Compound & Space group & Case & experimental value & Method & Result \\
\hline
(001) tetragonal Mn$_{2}$Ga$_{3}$ surface & No. 139 & - & - & r2SCAN & surface energy 0.82 J/m² \\
cubic LuNi$_{3}$H & No. 221 & - & - & r2SCAN & energy of formation -0.28 eV per atom \\
monoclinic Mn$_{4}$O$_{5}$(OH)$_{3}$ & No. 6 & - & - & r2SCAN+U & shear modulus 76 GPa; Young's modulus 184 GPa \\
cubic perovskite BaNbO$_{3}$ & No. 221 & - & - & r2SCAN & energy to give off O2 9.93 eV per molecule; mass that the first step gives off as O2 3.8 % \\
Rh2O3(II)-type iron(III) oxide & - & - & Fe2O3 (R-3c): Young's modulus = 228 GPa (298 K); Fe2O3 (hematite, R-3c): shear modulus = 92.8 GPa (isotropic mean value for mineral) & r2SCAN+U & shear modulus 96 GPa; Young's modulus 250 GPa \\
Ge12Si5 & Fd-3m & no spin & - & r2SCAN & volume 25.2 Å³ per atom \\
Sr3Y2Sb4 & Pnma & - & - & r2SCAN & energy of formation -1.21 eV per atom \\
trigonal ZrNbMn$_{3}$Zn & No. 164 & - & - & r2SCAN & net moment 0.00 μB per atom \\
monoclinic LiV$_{2}$OF$_{7}$ & No. 12 & - & - & r2SCAN+U+rVV10 & net moment 0.00 μB per atom \\
orthorhombic LiSrAs & No. 62 & - & - & r2SCAN+rVV10 & density 4.10 g/cm³; energy above competing phases -68 meV/atom; cohesive energy 3.43 eV/atom \\
hexagonal iron trifluoride & No. 191 & transition: Néel & Curie-Weiss temperature = -600 K (hexagonal tungsten bronze, approximate) & HSE06 fit to orders & Curie-Weiss temperature by the fit to orders in HSE06 -545 K \\
orthorhombic AlHf$_{2}$O$_{3}$ & No. 51 & - & - & r2SCAN & net moment 0.00 μB per atom \\
monoclinic Ca$_{7}$Pm$_{5}$Tl$_{2}$Sn$_{2}$N$_{4}$ & No. 10 & - & - & r2SCAN+rVV10 & energy of formation -1.07 eV per atom \\
tetragonal Li$_{4}$Y$_{3}$BiF$_{16}$ & No. 81 & - & - & r2SCAN & density 4.60 g/cm³; energy above competing phases 1 meV/atom; cohesive energy 5.20 eV/atom \\
tetragonal ferric vanadate & No. 109 & - & FeVO4 (P-1): density = 3.68 g/cm³ & r2SCAN+U & density 4.69 g/cm³; energy above competing phases 88 meV/atom \\
tetragonal Ti$_{2}$MnAl$_{5}$ & No. 123 & - & - & PBEsol & energy of formation -0.39 eV per atom \\